When Ag3AsSe3 [R3c, no. 161] (at 4.5 GPa) is calculated with DFT-PBEsol, the volume is 20.0 Å³ per atom. Experimentally, Ag3AsSe3 (R3c) at ambient pressure has a volume of 23.06 Å³/atom (diffraction). When Na2S3 [Cmc21] is calculated with PET-OMat-S (machine-learned potential), the volume is 21.9 Å³ per atom.